Computed values

With r²SCAN+D3(BJ), we obtain for the (001) facet of pseudobrookite Sc₂TiO₅ (d_slab = 5.0 Å) a surface energy of 1.72 J/m2.

Calculations on the (110) surface of FrTlCl3 (space group Fm-3m) (11.7 Å film) with GGA-PBEsol yield a calculated energy gap of 0.74 eV.

With HSE, we obtain for the (112̄0) facet of trigonal Ti₃TaIn₂ (space group No. 164) (d_slab = 9.3 Å) (remark: doubtful: it includes the strain energy of another functional's geometry) a surface energy of 1.86 J/m2.

Calculations on the (010) facet of orthorhombic MoPd₂Si₃ (space group No. 26) (d_slab = 18.3 Å) with PET-OMAD-S (machine-learned potential) yield a surface energy of 2.78 J/m2.

Calculations on rhombohedral In₅N₃P₂ (space group No. 160) with r²SCAN+D3(BJ)-ATM yield a mean density of states in a window of roughly ±0.2 eV centred on EF of 0.070 states/eV per atom.

Calculations on the neutral He interstitial in orthorhombic Ti₆NbBi (space group No. 38) (cell size N_atoms = 32) with GGA-PBEsol yield a mean density of states in a window of roughly ±0.4 eV centred on EF of 1.179 states/eV per atom.

Calculations on a neutral vacant P site (next to 3 Al and 1 Ga) in hexagonal GaAl₂P₃ (space group No. 186) (cell size N_atoms = 36) with MVS (remark: doubtful: the moment doesn't fit the electron count, so bands are partly filled on this k-mesh) yield a total spin moment ms of the cell of 1.116 μB and a maximum site-projected spin moment of 0.138 μB.

Calculations on hexagonal Mg₃La₃Pd₂In (space group No. 189) with SevenNet-l3i5 (machine-learned potential) yield a mean atomic volume of 25.6 A^3/atom.

With GGA-PBEsol, we obtain for the (10-10) surface of KRhSe2 (space group P-3m1) (9.9 Å film) a surface energy of 0.55 J/m2.

With HSE, we obtain for the (11-20) surface of Pt2NiCuAl6 (space group P3m1) (8.3 Å film) a calculated energy gap of 0.00 eV.

With r²SCAN+rVV10, we obtain for the (110) facet of tetragonal Pb₃SeTe₂ (space group No. 129) (d_slab = 9.6 Å) (remark: doubtful: it includes the strain energy of another functional's geometry) a surface energy of 0.30 J/m2.

Calculations on the (010) facet of monoclinic Ga₄AlAs₅ (space group No. 8) (d_slab = 8.1 Å) with r²SCAN yield an average nearest-neighbour interatomic distance of 2.433 Å, a slab thickness between the outermost nuclei of 6.521 Å and a minimum distance between any two atoms of 2.419 Å.

Calculations on a neutral P interstitial in Ga6NP5 (space group C222) (24-atom cell, from the pure elements) with LDA (remark: doubtful: it includes the strain energy of another functional's geometry) yield a formation energy of 2.45 eV.

With HISS, we obtain for a sheet of trigonal SnZnSSe (space group No. 156) (2-layer slab) a calculated minimum direct band gap of 2.331 eV and a hole effective mass (harmonic mean over directions) of 2.199 mₑ.

With WC, we obtain for a Ta-on-Hf substitution in rhombohedral Be₁₇Hf₂ (space group No. 166) (1 out of 4) a mean density of states in a window of roughly ±0.4 eV centred on EF of 0.159 states/eV per atom.

Calculations on Hf3Co2Ga4 (space group P-6) with GGA-PBEsol yield a c33 of 170.5 GPa, a c44 of 107.4 GPa and a Poisson's ratio (Hill) of 0.326.

With GGA-PBEsol, we obtain for a Si-on-Sn substitution in orthorhombic BaAu₂AlSn (space group No. 67) (1 out of 6) a mean density of states in a window of roughly ±0.4 eV centred on EF of 0.482 states/eV per atom.

In experiments on bulk AgCuS (room-temperature orthorhombic (beta), Cmc21), the band gap is 0.9 eV (optical diffuse reflectance). Calculations on the (100) facet of orthorhombic copper silver sulfide (space group No. 62) (d_slab = 7.9 Å) with sX-LDA yield a calculated minimum direct band gap of 0.747 eV.

Calculations on the (101̄1) facet of hexagonal YZr₃ (space group No. 194) (d_slab = 7.7 Å) with r²SCAN yield a mean density of states in a window of roughly ±0.2 eV centred on EF of 1.058 states/eV per atom.

With GGA-PBEsol, we obtain for trigonal KCdSbCl₆ (space group No. 149) an enthalpy of formation of -1.25 eV/atom.

Calculations on a neutral Cd vacancy (site 4 of 6) in MgCd3S3Te (space group Cm) (32-atom cell, from the pure elements) with HSE (remark: doubtful: it includes the strain energy of another functional's geometry) yield a formation energy of 2.59 eV.

Calculations on tetragonal NiCu₂Al₃ (space group No. 123) with r²SCAN yield a lattice parameter a of 2.931 Å and a lattice parameter c of 8.711 Å.

With r²SCAN, we obtain for orthorhombic MgLaNO (space group No. 29) a hole effective mass (harmonic mean over directions) of 0.877 mₑ.

With HSE, we obtain for a neutral Pt vacancy (next to 1 Ge, 4 Pt and 5 Si) in Pt7PdGe3Si5 (space group Pm) (32-atom cell, from the pure elements) (remark: doubtful: it includes the strain energy of another functional's geometry) a formation energy of 2.35 eV.

With MS0, we obtain for the (110) facet of cubic Ta₂VFe (space group No. 225) (d_slab = 10.8 Å) a mean density of states in a window of roughly ±0.2 eV centred on EF of 0.949 states/eV per atom.

In the lab, CsK2Sb (Fm-3m) shows an electron affinity of 1.1 eV. With GGA-PBEsol, we obtain for the (110) facet of cubic caesium potassium antimonide (d_slab = 6.0 Å) a CBM depth below vacuum of 1.79 eV.

With HSE, we obtain for Ti2Co3Ir (space group Pmn21) (remark: doubtful: it relaxed to a cell whose proportions differ from the given one's by over 8%) a mean atomic volume of 12.3 A^3/atom.

Calculations on monoclinic Ga₈SeS₇ (space group No. 8) with r²SCAN+D3(BJ) yield an enthalpy of formation of -0.80 eV/atom.

Calculations on the (100) surface of La2Au2Ga (space group P4/mbm) (3.9 Å film) with r²SCAN+SOC (remark: doubtful: it includes the strain energy of another functional's geometry) yield a surface energy of 1.08 J/m2.

Calculations on the (110) surface of Hf8Sn (space group I4/mmm) (13.4 Å film) with r²SCAN+SOC yield a mean density of states in a window of roughly ±0.2 eV centred on EF of 1.429 states/eV per atom.

Calculations on the (100) facet of tetragonal Y₂VAsO₈ (space group No. 119) (d_slab = 10.6 Å) with HSE yield a calculated minimum direct band gap of 4.968 eV.

With r²SCAN+rVV10, we obtain for a Fe-on-P substitution in wurtzite-derived Mg₂PN₃ (1 out of 6) a substitution energy E_sub of 4.69 eV.